Computed values

| Compound | Symmetry | Case | Functional | Remark | Result | observed |
|---|---|---|---|---|---|---|
| GaAl3As4 | P-43m, No. 215 | -1.5% biaxial strain in the (001) plane | PBEsol | - | calculated band gap 1.04 eV | unstrained Ga0.25Al0.75As (alloy, F-43m): band gap = 2.0 eV (300 K, indirect, Schottky barrier photoresponse) |
| Mg2ZnBe3As3H3 | R3, No. 146 | - | PBEsol | - | formation energy -0.11 eV per atom | - |
| Sc2N | P6_3mc, No. 186 | - | PET-MAD-S 1.6 (machine-learned potential) | - | volume 15.9 Å³ per atom | - |
| Hf2VMoGa2 | P-4m2 | - | HISS | - | volume 16.9 Å³ per atom | - |
| ilmenite-type zinc metasilicate | R-3, No. 148 | - | r2SCAN-L | - | volume 9.1 Å³ per atom | ZnSiO3 (C2/c): volume = 11.05 Å³/atom (diffraction) |
| KTlPbI4 | Cm, No. 8 | - | PBEsol | - | formation energy -1.02 eV per atom | - |
| Ag2GaAlO4 | Pmma, No. 51 | - | PET-OMAD-S (machine-learned potential) | - | bulk modulus 155 GPa | - |
| Pt2AgZn | P4/mmm, No. 123 | at 6 GPa | PET-OMat-S (machine-learned potential) | without LO-TO splitting | highest zone-center phonon frequency 222 cm⁻¹ | - |
| BaLaCa2Pt | P4/mmm, No. 123 | on the lattice of BaSrCa2Pt | HSE06 | - | density of states within about 0.2 eV of the Fermi level 0.570 states/eV per atom | - |
| GeSi3 | P-4m2, No. 115 | at 6 GPa | GFN1-xTB (tight binding) | - | volume 21.2 Å³ per atom | - |
| LaCoGa5 | P4/mmm, No. 123 | - | HSE03 | - | lowest optical phonon at the zone centre (negative if imaginary) 61.57 cm⁻¹ | - |
| Sc2RuAl | Fm-3m, No. 225 | - | MS2 | - | calculated band gap 0.00 eV | - |
| BaSrScSbO6 | F-43m, No. 216 | - | LDA | - | static dielectric constant 32.9 | - |
| Mg3PCl3 | Pm, No. 6 | - | PBEsol | - | calculated smallest direct gap 1.875 eV | - |
| AgTi4 | I4/mmm, No. 139 | +3% shear strain between [100] and [001] | PET-OMat-S (machine-learned potential) | - | lowest optical phonon at the zone centre (negative if imaginary) 90.80 cm⁻¹ | - |
| Cd2Sc3InO8 | R-3m, No. 166 | -1.2% biaxial strain in the (0001) plane | r2SCAN | - | calculated smallest direct gap 3.093 eV | - |
| Nb4AsP3 | Cm, No. 8 | - | SOGGA | - | formation energy -1.04 eV per atom | - |
| CaAuC2 | Amm2, No. 38 | - | r2SCAN | - | formation energy 0.13 eV per atom | - |
| Mg2HgZn3O6 | P3m1, No. 156 | - | PBEsol | - | volume 12.6 Å³ per atom | - |
| ScGa2AlN4 | Cmmm, No. 65 | +2% biaxial strain in the (010) plane | r2SCAN | - | longest distance from Ga to its first shell of neighbours 2.179 Å; strain normal to the (010) plane -1.641 % | - |
| FeInAl2 | I4/mmm, No. 139 | - | PBEsol | - | density 6.211 g/cm³; mean distance to the nearest neighbour 2.753 Å; lattice constant a 3.893 Å; lattice constant c 7.924 Å; mean distance from the Fe site to its 12 nearest neighbours 2.769 Å | - |
| Al4GeHfO10 | Amm2, No. 38 | - | SevenNet-0+D3(BJ) (machine-learned potential) | - | shear modulus (Hill average) 82.92 GPa; Young's modulus (Hill average) 216.7 GPa; Poisson's ratio (Hill average) 0.307; longitudinal speed of sound in a polycrystal 7.634 km/s; transverse speed of sound in a polycrystal 4.030 km/s; elastic Debye temperature 611.6 K | - |
| TiGeO4 | I-4m2, No. 119 | -1% biaxial strain in the (001) plane | r2SCAN | - | calculated smallest direct gap 3.102 eV | - |
| Ni4NbWAl6 | C2/m, No. 12 | - | HSE06 | - | volume 13.3 Å³ per atom | - |